Simulation summary

Crystal, Symmetry, Theory, Volume [Å³/atom], expt.
MgAs2, Pna21, DFT (PBEsol), 26.7, -
CoRh2Pt, I-4m2, HSEsol, 13.5, -
As₂MoSi₂Ta, "P4mm, #99", r2SCAN+SOC, 15.7, -
MoRu₃, "P6₃/mmc, #194", DFT (PBEsol), 13.8, -
Hf₂IrMg, "Fm3̄m, #225", AM05+SOC, 18.1, -
O₃Sc₂, "R3̄c, #167", r2SCAN meta-GGA, 11.7, O3Sc2 (Ia-3): volume 11.80 Å³/atom (diffraction)
CaOS₃Sr₃, "P4/mmm, #123", r2SCAN meta-GGA, 24.5, -
FrHgNaS₂, "I4̄m2, #119", r2SCAN meta-GGA, 28.8, -